First-principles data

r2SCAN+rVV10 predicts that C7H10N2 (P21/c) has a shear modulus of 5.2 GPa, a Young's modulus of 13.5 GPa, a Poisson's ratio of 0.31, a density ρ of 1.24 g cm⁻³, a K of 11.8 GPa and a Ranganathan–Ostoja-Starzewski anisotropy index of 3.8.
DFT-r2SCAN predicts that NbNi4Ti5 (P4/mmm) has a shear modulus of 47.3 GPa, a Young's modulus of 129 GPa, a Poisson's ratio of 0.36, a density ρ of 6.60 g cm⁻³, a K of 159 GPa and a Ranganathan–Ostoja-Starzewski anisotropy index of 0.13.
DFT-r2SCAN predicts that α-NbO2 (I41/a) has a shear modulus of 91.1 GPa, a Young's modulus of 242 GPa, a Poisson's ratio of 0.33, a density ρ of 5.88 g cm⁻³, a K of 236 GPa and a Ranganathan–Ostoja-Starzewski anisotropy index of 0.43. In the lab, it shows a shear modulus of 97.7 GPa (tetragonal, 298 K, Hill average from single-crystal constants, ultrasonic pulse), a Poisson's ratio of 0.319 (tetragonal, 296 K, Hill average from single-crystal constants, ultrasonic pulse), a density of 5.9 g/cm³ (tetragonal, theoretical density) and a bulk modulus of 235.8 GPa (tetragonal, 298 K, adiabatic, Hill average from single-crystal constants, ultrasonic pulse).
DFT-r2SCAN predicts that As4Ca2MnNi3 (P-4m2) has a shear modulus of 42.8 GPa, a Young's modulus of 112 GPa, a Poisson's ratio of 0.31, a density ρ of 6.02 g cm⁻³, a K of 96.2 GPa and a Ranganathan–Ostoja-Starzewski anisotropy index of 0.15.
DFT-r2SCAN predicts that ScSnTi (P4/nmm) has a shear modulus of 41.7 GPa, a Young's modulus of 108 GPa, a Poisson's ratio of 0.29, a density ρ of 5.41 g cm⁻³, a K of 87.3 GPa and a Ranganathan–Ostoja-Starzewski anisotropy index of 3.0.
DFT-r2SCAN gives Mn2S4Ti (C2/m) a shear modulus of 34.0 GPa, a Young's modulus of 87.9 GPa, a Poisson's ratio of 0.29, a density ρ of 3.77 g cm⁻³, a K of 69.7 GPa and a Ranganathan–Ostoja-Starzewski anisotropy index of 0.98.
r2SCAN+rVV10 predicts that ε-gallium telluride (P-6m2) has a shear modulus of 17.0 GPa, a Young's modulus of 42.0 GPa, a Poisson's ratio of 0.23, a density ρ of 5.40 g cm⁻³, a K of 22.3 GPa and a Ranganathan–Ostoja-Starzewski anisotropy index of 2.2. Experimentally, GaTe (C2/m) has a bulk modulus of 30 GPa (lattice constants under pressure). Experimentally, GaTe (monoclinic, C2/m) has a density of 5.44 g/cm³.
DFT-r2SCAN predicts that PtSe2 (Cmcm) has a shear modulus of 40.8 GPa, a Young's modulus of 104 GPa, a Poisson's ratio of 0.27, a density ρ of 9.65 g cm⁻³, a K of 68.5 GPa and a Ranganathan–Ostoja-Starzewski anisotropy index of 2.6. In experiments on PtSe2 (P-3m1), the density is 9.53 g/cm³.